{"formula": "CaCu2SiSe4", "sg": "I-42m", "case": "on the lattice of CaCu2SiS4", "xc": "DFT (r2SCAN)", "lowest ω_opt(Γ) (< 0 if imaginary) [cm^-1]": -52.86}
{"formula": "Hf3ZrAl2", "sg": "P-3m1", "xc": "hybrid DFT (HSE06)", "computed band gap Eg [eV]": 0.00}
{"formula": "alumina", "sg": "R3m", "case": "+1.5% biaxial strain in the (0001) plane", "xc": "WC", "cell volume per atom [A^3/atom]": 9.4, "measured": "unstrained Al2O3 (R-3c): volume 8.50 Å³/atom (diffraction)"}
{"formula": "CdZn3Te4", "sg": "R3m", "xc": "hybrid DFT (HSE06)", "computed band gap Eg [eV]": 1.82}
{"formula": "Ba2Mg2As2O", "sg": "I4/mmm", "xc": "SevenNet-0 (machine-learned potential)", "remark": "doubtful: it relaxed to a cell whose proportions differ from the given one's by over 8%", "lowest ω_opt(Γ) (< 0 if imaginary) [cm^-1]": -52.03}
{"formula": "Ba2Pb3SnS6", "sg": "C2", "xc": "ωB97X", "remark": "doubtful: it includes the strain energy of another functional's geometry", "formation energy referenced to the C2/m phases of Ba5SnS6 and Pb5SnS6 [meV/atom]": -21.51}
{"formula": "CoNiSn4", "sg": "R-3m", "xc": "BEEF-vdW", "computed band gap Eg [eV]": 0.00}
{"formula": "MgHf2C", "sg": "P6_3/mmc", "xc": "DFT (PBEsol)", "E_form [eV/atom]": -0.50}
{"formula": "ordered HgS0.8Se0.2", "sg": "Cm", "xc": "hybrid DFT (HSE06)", "cell volume per atom [A^3/atom]": 26.6}
{"formula": "Ca2Cd2ZnTe5", "sg": "R3m", "xc": "DFT (PBEsol)", "cell volume per atom [A^3/atom]": 36.0}
{"formula": "Cu2InMnSe4", "sg": "I-42m", "xc": "r²SCAN+rVV10", "net magnetization [μB/atom]": 0.50}
{"formula": "Mn3Al", "sg": "Fm-3m", "xc": "hybrid DFT (HSE06)", "remark": "not the ground state", "density of states within about 0.2 eV of the Fermi energy [states/eV per atom]": 0.484, "degree of spin polarisation around EF [%]": -53.72, "maximum atom-resolved spin moment [μ_B]": 4.333}
{"formula": "SnSi2CGe2", "sg": "P3m1", "xc": "DFT (r2SCAN)", "lattice constant a [Å]": 3.799, "c-axis length [Å]": 9.341, "ρ_calc [g/cm3]": 4.723, "mean nearest-neighbour distance [Å]": 2.191, "mean Sn–neighbor distance (3 nearest neighbors) [Å]": 2.303}
{"formula": "Ca2PtIn", "sg": "P4/mmm", "xc": "DFT (PBEsol)", "density of states within about 0.2 eV of the Fermi energy [states/eV per atom]": 0.496, "GH [GPa]": 22.02, "E_VRH [GPa]": 57.92, "c11 [GPa]": 81.35, "c12 [GPa]": 40.74, "c13 [GPa]": 47.29}
{"formula": "Pt3Au2Cu", "sg": "P-3m1", "case": "-1.5% uniaxial strain along [1-100]", "xc": "EAM (force field)", "cell volume per atom [A^3/atom]": 15.0}
{"formula": "Ta4Mo3", "sg": "P6/mmm", "xc": "DFT (r2SCAN)", "ρ_calc [g/cm3]": 13.77, "mean nearest-neighbour distance [Å]": 2.690, "lattice constant a [Å]": 5.140, "c-axis length [Å]": 5.332, "mean distance between the molybdenum site and the 4 closest atoms [Å]": 2.570}
{"formula": "Cd2N2Se3S3", "sg": "P1", "xc": "r²SCAN+D3(BJ)", "mean nearest-neighbor distance dNN(S) [Å]": 1.685}
{"formula": "AcLuS3", "sg": "Cmcm", "xc": "DFT (PBEsol)", "remark": "doubtful", "total (electronic + ionic) dielectric constant": 18.1}
{"formula": "GaY2ScN4", "sg": "Cm", "xc": "DFT (LDA)", "electron effective mass [m0]": 0.28}
{"formula": "delafossite-type copper tantalum nitride", "case": "on the lattice of NaTaN2", "xc": "DFT (PBEsol)", "remark": "doubtful", "electron effective mass [m0]": 0.82}
{"formula": "CaCdAl4", "sg": "F-43m", "xc": "DFT (PBEsol)", "lowest ω_opt(Γ) (< 0 if imaginary) [cm^-1]": 66.02, "mean free path of electrons at 300 K [nm]": 5.851}
{"formula": "In2Ga2PAs3", "sg": "Pmm2", "xc": "hybrid DFT (HSE06)", "lowest ω_opt(Γ) (< 0 if imaginary) [cm^-1]": 55.11}
{"formula": "VPt2Se4Te2", "sg": "C2/m", "xc": "DFT (LDA)", "density of states within about 0.2 eV of the Fermi energy [states/eV per atom]": 0.604, "degree of spin polarisation around EF [%]": 65.50, "maximum atom-resolved spin moment [μ_B]": 1.455}
{"formula": "LaNi2As2", "sg": "P-3m1", "case": "on the lattice of SrNi2As2", "xc": "DFT (r2SCAN)", "basal-plane resistivity due to electron-phonon scattering at 300 K [μΩ-cm]": 22.98, "phonon resistivity ρph parallel to c at T = 300 K [μΩ-cm]": 27.81, "electron-phonon coupling constant λ": 0.318, "mean free path of electrons at 300 K [nm]": 6.663}
{"formula": "Li2CdSiSe2STe", "sg": "Cm", "case": "+2.4% biaxial strain in the (001) plane", "xc": "TASK", "computed band gap Eg [eV]": 2.59}
{"formula": "Ti2MoC", "sg": "C2/m", "xc": "DFT (PBEsol)", "νH": 0.409, "longitudinal wave speed cL in a polycrystal [km/s]": 6.187, "polycrystalline shear wave velocity [km/s]": 2.423, "θD from the mean sound velocity [K]": 348.5}
{"formula": "NaIrSeS", "sg": "Cm", "xc": "SCAN+rVV10", "cell volume per atom [A^3/atom]": 18.5}
{"formula": "MgTlAsCl6", "sg": "P312", "xc": "DFT (PBEsol)", "total (electronic + ionic) dielectric constant": 15.6}
{"formula": "NaAgSe", "sg": "P6_3/mmc", "xc": "DFT (r2SCAN)", "cell volume per atom [A^3/atom]": 22.1}
{"formula": "CeHCl2", "sg": "P6_3/mmc", "xc": "DFT (LDA)", "net magnetization [μB/atom]": 0.25}
{"formula": "Dion–Jacobson phase CsSr2Nb3O10", "xc": "DFT (LDA)", "remark": "doubtful: it includes the strain energy of another functional's geometry", "E_form [eV/atom]": -3.24}
{"formula": "Cd3ZnSe4", "sg": "R3m", "xc": "LMBJ", "computed lowest direct bandgap [eV]": 1.997}